Q: What does DFT (PBEsol) give for Co₃Ti₄ (No. 148)?
A: The mean density of states in a window of roughly ±0.4 eV centred on EF is 1.168 states/eV per atom, the spin polarization near the Fermi level is 7.14 % and the max. atomic spin moment ms is 0.474 μ_B.

Q: What does DD-RSH-CAM give for SrHOCl (No. 186)?
A: The theoretical maximum gap around the Fermi energy is 8.894 eV and the theoretical highest occupied to lowest unoccupied eigenvalue gap is 8.894 eV.

Measurements on undoped Zn3Ta2O8 (C2/c) find a band gap of 4.5 eV (powder, UV-Vis diffuse reflectance).
Q: What does GW (G₀W₀@r²SCAN) give for B substituting for Zn (site 2 of 2) in Zn3Ta2O8 (C2/c) (1 in 6)?
A: The theoretical maximum gap around the Fermi energy is 3.551 eV and the theoretical highest occupied to lowest unoccupied eigenvalue gap is 1.359 eV.

Q: What does DFT (r2SCAN) give for a neutral H interstitial defect (Hᵢ) in AlBaP₂O₈ (No. 164) (cell size N_atoms = 36)?
A: The maximum host-atom displacement is 0.204 Å.

Q: What does DFT (PBEsol) give for Ti2TaSi2 (P4/mbm)?
A: The mean density of states in a window of roughly ±0.2 eV centred on EF is 0.435 states/eV per atom.

Task: estimate the PET-OMat-S (machine-learned potential) result for a neutral Cu vacancy in MgH6Cu3O6Cl2 (P-3m1) (36-atom cell, from the pure elements).
Answer: formation energy E_f 2.08 eV

Task: estimate the DFT (LDA) result for a 2D form of VMo₂Se₆ (No. 8) (2L).
Answer: work function φ 5.49 eV

Task: estimate the r²SCAN+SOC result for the (110) surface of Zr2PdGa (P4/mmm) (8.5 Å film).
Answer: work function φ 3.81 eV

Task: estimate the HISS result for yttrium sesquiselenide(001) surface (No. 70) (18.1 Å thin film).
Answer: E_vac − E_VBM 6.04 eV

Q: What does DFT (r2SCAN) give for ReBa₃O₆ (No. 87)?
A: The cell length a is 6.113 Å, the unit-cell edge length c is 8.965 Å, the D_calc is 6.883 g cm⁻³, the mean NN distance is 2.149 Å and the average nearest-neighbor distance around Ba (CN = 6) is 2.761 Å.

Q: What does DFT (PBEsol) give for SnCoU (No. 189)?
A: The formation energy from the elements is -0.11 eV per atom.

Q: What does optPBE-vdW give for a Be atom occupying an Al lattice site (Be_Al) (next to 4 As) in Al₃InAs₃Sb (No. 6) (sublattice concentration 1/12) (remark: doubtful: it includes the strain energy of another functional's geometry)?
A: The substitution energy is 1.10 eV.

Q: What does SCAN give for the (100) surface of Li2SrAsH (Cmcm) (8.4 Å film)?
A: The electron affinity (EA) is 2.09 eV.

Q: What does r²SCAN+D4 give for a neutral Si vacancy defect (Vac_Si) in calcium silicon nitride (No. 122) (cell size N_atoms = 64)?
A: The total spin magnetic moment of the cell is 4 μ_B and the max. atomic spin moment ms is 0.586 μ_B.

Task: estimate the hybrid DFT (HSE06) result for the (110) surface of Nb5Mo3 (P4/mmm) (4.5 Å film) (remark: doubtful: it includes the strain energy of another functional's geometry).
Answer: surface energy σ 2.74 J m-2

Task: estimate the HISS result for AgCaF₃(112̄0) surface (No. 161) (11.9 Å thin film).
Answer: theoretical band gap 5.04 eV

Task: estimate the optB88-vdW result for Pt₂NbMg(110) surface (No. 123) (8.1 Å thin film).
Answer: work function φ 4.67 eV

Experimentally, undoped CaMoO4 (I41/a) has a band gap of 4.76 eV (single crystal, optical absorption edge).
Task: estimate the r²SCAN0 result for a Nb atom occupying a Mo lattice site (Nb_Mo) in calcium molybdate (No. 141) (sublattice concentration 1/6).
Answer: theoretical maximum gap around the Fermi energy 4.458 eV, theoretical highest occupied to lowest unoccupied eigenvalue gap 1.472 eV, total spin magnetic moment of the cell 1 μ_B and max. atomic spin moment ms 0.273 μ_B

Q: What does DFT (PBEsol) give for AlSr₆Sb₂(101̄0) surface (No. 189) (14.9 Å thin film)?
A: The mean density of states in a window of roughly ±0.2 eV centred on EF is 0.726 states/eV per atom.

Q: What does DFT (PBEsol) give for Zn₄MgSe₄Te(010) surface (No. 44) (8.2 Å thin film)?
A: The surface energy σ is 0.39 J m-2.

Q: What does vdW-DF2 give for Pt₃Zn₅V (No. 44)?
A: The mean density of states in a window of roughly ±0.4 eV centred on EF is 0.553 states/eV per atom, the spin polarization near the Fermi level is 30.02 % and the max. atomic spin moment ms is 1.711 μ_B.

Task: estimate the GAM result for a Lu atom occupying a Hf lattice site (Lu_Hf) (12-fold site) in a sheet of HfSTe (sublattice concentration 1/12) (remark: doubtful).
Answer: work function φ 5.10 eV

Task: estimate the hybrid DFT (HSE06) result for a Cu atom occupying a Co lattice site (Cu_Co) (next to 6 Fe and 2 Mn) in Co₆Fe₅Mn (No. 12) (sublattice concentration 1/12).
Answer: mean density of states in a window of roughly ±0.4 eV centred on EF 0.195 states/eV per atom, spin polarization near the Fermi level 23.13 %, total spin magnetic moment of the cell 57.85 μ_B and max. atomic spin moment ms 3.701 μ_B

Task: estimate the SOGGA result for a neutral Si vacancy defect (Vac_Si) in Cu₃La₂Si (No. 194) (36-site supercell, all Δμ = 0 relative to the elemental phases) (remark: doubtful: it includes the strain energy of another functional's geometry).
Answer: formation energy E_f 3.16 eV